First-principles data

r²SCAN+rVV10 gives Cs5Sc4O8 (Cmmm) a calculated VBM–CBM gap of 0.00 eV.
HSE06 hybrid DFT predicts that Ag4WS5 (I-4) has a calculated VBM–CBM gap of 1.08 eV.
r²SCAN+rVV10 predicts that Y₅Zr₃N₈ (No. 166) has a calculated VBM–CBM gap of 0.00 eV.
r2SCAN meta-GGA gives LiNi₂Sn₂ (No. 164) a calculated VBM–CBM gap of 0.00 eV.
r2SCAN meta-GGA gives KSr₃GeSe₃ (No. 111) (without spin polarization) a calculated VBM–CBM gap of 0.26 eV.
HSE06 hybrid DFT gives MgBe₄Ga₂Si₂N₈ (No. 13) a calculated VBM–CBM gap of 4.07 eV.
HSE06 hybrid DFT gives Bi2Se2S (Pnma) a calculated VBM–CBM gap of 1.54 eV.
HSE06 hybrid DFT gives Li7NbO6 (R3) a calculated VBM–CBM gap of 5.47 eV.
r2SCAN meta-GGA gives Y₈O₁₀(O₂)F₂ (No. 12) a calculated VBM–CBM gap of 4.43 eV.
HSE06 hybrid DFT predicts that CaLuAl₃O₇ (No. 2) has a calculated VBM–CBM gap of 5.81 eV.
DD-r²SCANH with spin-orbit coupling gives LuCdAsSe (No. 186) a calculated VBM–CBM gap of 1.71 eV.
HSE06 hybrid DFT predicts that Cu₂MoTe₄ (No. 121) has a calculated VBM–CBM gap of 0.80 eV.
r²SCAN+rVV10 predicts that K₂VSbSe₂S₃ (No. 4) has a calculated VBM–CBM gap of 1.52 eV.
DD-r²SCANH with spin-orbit coupling gives Zn2SnSiN4 (Pmn21) a calculated VBM–CBM gap of 3.00 eV.
HSE06 hybrid DFT gives Na₂₃Nb₈O₃₂ (No. 8) a calculated VBM–CBM gap of 1.65 eV.
r2SCAN meta-GGA gives Ti₂RuO₆ (No. 136) a calculated VBM–CBM gap of 0.59 eV.
HSE06 hybrid DFT predicts that Be4TeSe3 (R3m) has a calculated VBM–CBM gap of 2.30 eV.
HSE06 hybrid DFT predicts that Ca₄Hf₃TiO₁₂ (No. 148) has a calculated VBM–CBM gap of 5.65 eV.
HSE06 hybrid DFT predicts that Pb₂ZrO₄ (No. 135) has a calculated VBM–CBM gap of 3.26 eV.
DD-r²SCANH with spin-orbit coupling gives Cu3ZnGa2Si5AsP12 (P1) a calculated VBM–CBM gap of 1.41 eV.
r2SCAN meta-GGA predicts that Sc2InGa2 (P4/mbm) has a calculated VBM–CBM gap of 0.00 eV.
G0W0 with spin-orbit coupling predicts that cristobalite-like germanium diselenide (No. 122) has a calculated VBM–CBM gap of 2.72 eV. As measured, GeSe2 (amorphous) has an optical gap of 2.25 eV.
HSE06 hybrid DFT predicts that Li2Ca2SiTe (Pmc21) has a calculated VBM–CBM gap of 0.55 eV.
r2SCAN meta-GGA predicts that monoclinic cerium disulfide has a calculated VBM–CBM gap of 0.00 eV.
r²SCAN0 predicts that Sr16CuZr7O32 (P2/m) has a calculated VBM–CBM gap of 1.82 eV.
HSE06 hybrid DFT predicts that BSe (boron monoselenide) (No. 164) has a calculated VBM–CBM gap of 3.42 eV.
HSE06 hybrid DFT gives trirutile magnesium antimonate a calculated VBM–CBM gap of 3.30 eV. As measured, it has a band gap of 4.05 eV (powder, UV-vis diffuse reflectance).
r2SCAN meta-GGA predicts that Fe6GeSi (P-6m2) has a calculated VBM–CBM gap of 0.00 eV.
HSE06 hybrid DFT predicts that Li₄Ti₅O₁₂ (No. 74) has a calculated VBM–CBM gap of 4.31 eV. As measured, Li4Ti5O12 (alloy, Fd-3m) has a band gap of 3.14 eV (film, 295 K, spectroscopic ellipsometry).
r²SCAN+rVV10 gives SrB2O4 (Pbcn) a calculated VBM–CBM gap of 5.64 eV.
HSE06 hybrid DFT gives Sr₃In₂O₆ (No. 167) a calculated VBM–CBM gap of 3.90 eV.
r²SCAN+U gives WMoO6 (P21/m) a calculated VBM–CBM gap of 1.88 eV.